Computed values

Sn2WSe6 (space group P-6m2, #187), on the lattice of WMo2Se6 | DFT (r2SCAN) | mean density of states in a window of roughly ±0.2 eV centred on E_F: 0.193 states/eV per atom
NiAs-type TiSe, at 3 GPa | DFT (r2SCAN) | atomic volume: 17 Å³ per atom; vs measured: TiSe (P63/mmc) at ambient pressure: volume 17.06 Å³/atom (diffraction)